cubic nickel(II) oxide / r²SCAN+D3 (remark: D3 may have made this false) / polycrystalline shear modulus G: 102 GPa / Young's modulus (isotropic average): 268 GPa / Poisson's ratio of a randomly oriented polycrystal: 0.309 / single-crystal elastic constant C11: 424 GPa / single-crystal elastic constant C12: 140 GPa / single-crystal elastic constant C13: 140 GPa; vs experiment: shear modulus = 84 GPa (298 K, fully dense), Young's modulus = 220 GPa (298 K, fully dense), Poisson's ratio = 0.28 (single crystal, 298 K), C11 = 344.6 GPa (bunsenite, single crystal, 298 K), C12 = 125 GPa (NaCl-type, 296 K)